Calculated properties

formula, space group, case, theory, calculated widest gap near the Fermi level [eV], calculated gap between filled and empty levels [eV], experiment
Cl₆KRbTi, F4̄3m, "neutral Rb interstitial (Rbᵢ), 36-site supercell", DFT (r2SCAN), 2.371, 0.000, -
GeSi₅, P3m1, -, DFT (PBEsol), 0.245, 0.245, -
ordered Ge₀.₈Si₀.₂, I4̄m2, "Si-site P (P_Si), 1-in-6 replacement", DFT (PBEsol), 0.206, 0.000, "undoped Ge0.8Si0.2 (diamond, random alloy, Fd-3m): band gap 0.85 eV (300 K)"
WMoS4, P-6m2, -, B3LYP, 1.982, 1.982, "WMoS4 (alloy, P63/mmc): band gap 1.4 eV (photoluminescence at ambient conditions)"
ordered In₀.₅Ga₀.₅Te, -, "neutral vacant Te site (Va_Te) (next to 3 Ga) in a sheet, 36-site supercell", HSE06@PBE, 0.768, 0.768, -
Be₂Se₂Te₃Zn₃, Cm, -, mBJ, 2.008, 2.008, -
defect chalcopyrite CdGa₂Se₄, -, "neutral vacant Ga site (Va_Ga) (site 1 of 2), 35-site supercell", DFT-LDA, 0.738, 0.000, undoped CdGa2Se4 (I-4): band gap 2.43 eV
Cl₃Ti, -, "Ti-site Sn (Sn_Ti) in a sheet, 12.5% Sn substitution", RPBE, 1.201, 0.052, -
Bi₃SeTe₂, P3m1, -, DFT-LDA, 0.243, 0.243, -
ordered Ba₀.₅Sr₀.₅TiO₃, Pm, "neutral O interstitial (Oᵢ), 30-site supercell", DFT (PBE), 1.921, 1.921, "Ba0.5Sr0.5TiO3 (alloy, Pm-3m): band gap 3.46 eV (film, optical absorption edge)"
NbFeSb, F-43m, "neutral Sb-on-Fe antisite, 24-atom cell", WC, 0.426, 0.000, undoped NbFeSb (F-43m): band gap 0.41 eV (room-temperature FTIR reflectance)
ordered W₀.₂₅Mo₀.₇₅S₀.₂₅Se₁.₇₅, P3m1, "Se-site Bi (Bi_Se) (site 1 of 7), 1-in-21 replacement", vdW-DF-cx, 0.315, 0.000, -